compound  symmetry  system  functional  cell volume per atom [Å3/atom]  expt.
CaLa4Te7  P-3m1  -  r2SCAN+rVV10  38.4  -
orthorhombic SrSbAs  No. 63  -  r2SCAN+rVV10  28.4  -
rhombohedral TiTa2Co3  No. 166  -  DFT (PBE)  13.6  -
rhombohedral Ca3Ni7B2  No. 166  -  DFT (PBE)  13.6  volume 13.71 Å³/atom (diffraction)
B1 SrSe  -  -  r2SCAN meta-GGA  30.9  volume 30.23 Å³/atom (diffraction)
tetragonal LaCo2PtAl5  No. 107  -  r2SCAN meta-GGA  16.2  -
double perovskite Ba2InSbO6  -  treated as non-magnetic  r2SCAN meta-GGA  14.2  -
orthorhombic K3SbS4  No. 36  -  r2SCAN+rVV10  28.4  volume 29.12 Å³/atom (diffraction)
tetragonal KTl2Ag3S3  No. 129  -  r2SCAN+rVV10  23.1  -
BaSr2Au2Sb2  Immm  -  DFT (PBE)  32.1  -
LiZrPtIn  F-43m  -  optB86b-vdW  17.2  -
γ-TaON  -  -  DFT (PBE)  13.7  volume 13.51 Å³/atom (diffraction)
tetragonal BeCrCl4  No. 132  -  r2SCAN+rVV10  25.2  -
monoclinic CH3OSCl  No. 14  -  r2SCAN+D4  13.4  -
orthorhombic Cs4CuAlTe4  No. 23  -  r2SCAN meta-GGA  42.9  -
monoclinic LiBaYSe3  No. 11  -  r2SCAN+rVV10  27.4  -
monoclinic Rb2TlLuF6  No. 4  -  HSE06 hybrid DFT  20.6  -
KNi2Te2  I4/mmm  -  r2SCAN meta-GGA  24.0  -
triclinic P5N4Cl11  No. 1  -  r2SCAN+D4  25.0  -
rhombohedral LuOBr  No. 166  -  r2SCAN+rVV10  19.6  LuOBr (P4/nmm): volume 19.73 Å³/atom (293 K, diffraction)
Sc6Ni16Si7 G-phase  -  -  r2SCAN meta-GGA  12.6  -
monoclinic Pd2IBrCl2  No. 7  -  r2SCAN+rVV10  25.3  -
rhombohedral GaCrV2O6  No. 146  -  r2SCAN+U  9.9  -
LaCo2B2C  I4/mmm  no spin  r2SCAN meta-GGA  11.5  -